Calculated properties

[r²SCAN+rVV10] Ba2CeN2 [P4/nmm]: ΔHf = -0.95 eV/atom
[r²SCAN+rVV10] Cr3Nb5Se20(10-1) surface [Pm, monoclinic]: E_surf = 0.21 J/m^2
[r²SCAN, of the electrons alone, at long wavelengths] NdY2Ta3O12 [C2/c, monoclinic]: double refraction = 0.116, refraction index = 2.073
[r²SCAN+rVV10] Cu8WMo3Te16 [P-4m2, tetragonal]: average volume per atom = 27.6 Å^3/atom
[r2SCAN] La6AgSb5 [Cmcm, orthorhombic]: average formation energy E_f for a vacancy set = 1.25 eV
[r2SCAN] Ti2Si [I4/mcm, tetragonal]: density = 4.44 g/cm³, energy above the convex hull of competing phases = -1 meV atom⁻¹, atomisation energy per atom = 5.39 eV/atom, N(EF) = 0.43 per eV per atom
[RPBE] CrB-type NiB(111) surface, slab: large: adsorption energy of atomic hydrogen at the GGA-RPBE level = -0.28 eV
[r2SCAN] TiCuSi [Pnma, orthorhombic], spin-paired calculation: density = 5.68 g/cm³, atomisation energy per atom = 4.99 eV/atom, N(EF) = 0.564 per eV per atom
[r2SCAN] La3N4H3 [Fm-3m, cubic]: shear modulus μ = 52 GPa, modulus of elasticity = 133 GPa
[r2SCAN] NaSrScMoO6(112) surface [Pc, monoclinic]: E_surf = 1.23 J/m^2
[r2SCAN] LiTb4Ni [P4/mcc, tetragonal]: density = 7.36 g/cm³, N(EF) = 1.13 per eV per atom
[r2SCAN] YCu3Al4O12 [Im-3, cubic]: density = 5.36 g/cm³, energy above the convex hull of competing phases = 2 meV atom⁻¹, atomisation energy per atom = 5.61 eV/atom
[PBEsol] LaPt3Be2 [P6/mmm]: density = 13.42 g/cm³, energy above the convex hull of competing phases = -53 meV atom⁻¹, N(EF) = 0.30 per eV per atom
[r2SCAN] VCo2Zn [Fm-3m, cubic]: magnetic moment per atom = 0.00 μ_B/atom
[the study of doping limits (r²SCAN+rVV10, against HSE06's band edges)] Na2PdC2 [P-3m1, trigonal]: p-type Fermi-level pinning energy above the valence-band maximum = 1.45 eV, n-type dopability limit below the conduction-band minimum (CBM) = -1.80 eV
[r2SCAN] ScTi2N2 [R-3m]: shear modulus μ = 103 GPa, modulus of elasticity = 262 GPa
[r²SCAN+rVV10] Na2BaPb2TeSe3 [R3m, rhombohedral]: magnetic moment per atom = 0.00 μ_B/atom
[r²SCAN+rVV10] Bi23MoAs8Te24(001) surface [Cm, monoclinic]: E_surf = 0.30 J/m^2
[r²SCANh] CuIn15Si7O36(SO4) [Pm, monoclinic]: density = 4.83 g/cm³
[r2SCAN] Ti6Ni17Ge7 [I4mm, tetragonal]: shear modulus μ = 84 GPa, modulus of elasticity = 221 GPa
[r²SCAN+rVV10] (CO2)(TeF6) [P-1, triclinic], (10-1) surface: E_surf = 0.10 J/m^2
[r²SCAN+U] Al4Mo2O9 [P-3c1, trigonal]: average volume per atom = 9.6 Å^3/atom
[r2SCAN] In16Sn15TeO56 [R-3m, rhombohedral]: ΔHf = -1.73 eV/atom
[r2SCAN] VAlB4 [Immm, orthorhombic]: average volume per atom = 8.2 Å^3/atom
[r²SCAN+U] Sr2CuNi2V3O12 [C2/c]: density = 4.64 g/cm³, energy above the convex hull of competing phases = 45 meV atom⁻¹
[r²SCAN+rVV10] LiInS2(10-17) surface [R-3m, rhombohedral]: E_surf = 0.55 J/m^2
[r2SCAN] Zn3W3O8 [R-3m, rhombohedral]: shear modulus μ = 79 GPa, modulus of elasticity = 211 GPa
[r2SCAN] NbGa3 [I4/mmm], (110) surface: E_surf = 1.39 J/m^2
[HSE06] Cu3VO4 [C2/c, monoclinic]: ΔHf = -1.29 eV/atom
[HSE06] GeSe [Pmmn, orthorhombic]: calculated Eg (direct) = 1.05 eV, bandgap calculated with spin–orbit coupling (SOC) = 0.81 eV [measured: GeSe (Pnma): smallest direct gap = 1.15 eV (single crystal, room-temperature absorption); GeSe (orthorhombic, Pnma): band gap = 1.16 eV]
[r²SCAN+DMFT at 600 K] Sr13Nd3Al8Ta8O48 [F-43m], double counting: following, kelvin: 600 (remark: 4f levels left out): spectral weight on magnetic ions normalised to the total at the poorer edge of the DMFT energy gap, assigned 0 if there is no gap or a broad band sets it = 0.00 %
[an estimate of Ce³⁺'s light (r²SCAN+U ΔSCF and a learned potential's force constants, scaled to measurement)] NaLa2Al3Hf2O12 [I4_1/acd, tetragonal]: predicted energy of the 5d–4f luminescence of Ce³⁺ = 2.69 eV